First-principles data

When Ba₃Pt₃Ga₈ in Immm, #71 is calculated with r²SCAN, the formation energy per atom is -0.7 eV atom⁻¹.
We ran r²SCAN on Hf₃MnIr₂ in P4/mmm, #123 and found that its formation energy per atom is -0.7 eV atom⁻¹.
We ran r²SCAN on PbHgO3 in R-3 and found that its formation energy per atom is -0.7 eV atom⁻¹.
When RhPdZnGa in P4mm is calculated with r²SCAN, the formation energy per atom is -0.6 eV atom⁻¹.
We ran r2SCAN+rVV10 on CaY₂Te₄ in Imma, #74 and found that its formation energy per atom is -1.7 eV atom⁻¹.
When BaAgZn2 in R3m is calculated with r²SCAN, the formation energy per atom is -0.2 eV atom⁻¹.
We ran r²SCAN on Rh₆PdPt in C2/m, #12 and found that its formation energy per atom is 0.0 eV atom⁻¹.
When La₅ZnSi₂ in I4/mcm, #140 is calculated with r²SCAN, the formation energy per atom is -0.5 eV atom⁻¹.
Measurements on YZn2 (Imma) find a formation enthalpy of -143.8 kJ/mol (powder, 298 K, zinc vapour pressure by dew point). When YZn2 in Fd-3m is calculated with r²SCAN, the formation energy per atom is -0.4 eV atom⁻¹.
We ran r2SCAN+rVV10 on La₂Y₃Se₄ in Immm, #71 and found that its formation energy per atom is -1.8 eV atom⁻¹.
When Li₂NpHfO₆ in P2₁/c, #14 is calculated with r²SCAN, the formation energy per atom is -3.0 eV atom⁻¹.
We ran r2SCAN+rVV10 on C₂H₁₄N₂O₆P₂ in P2₁/c, #14 and found that its formation energy per atom is -0.9 eV atom⁻¹.
When CS₂ in Cmce, #64 is calculated with r2SCAN+rVV10, the formation energy per atom is 0.3 eV atom⁻¹.
When C₉H₉CuIN₃ in P-1, #2 is calculated with r2SCAN+rVV10, the formation energy per atom is 0.0 eV atom⁻¹.
When Fe3Cr2Ti(PO4)6 in P1 is calculated with r2SCAN+U, the formation energy per atom is -2.4 eV atom⁻¹.
We ran r²SCAN on Hf2ZrIn in P4/mmm and found that its formation energy per atom is -0.2 eV atom⁻¹.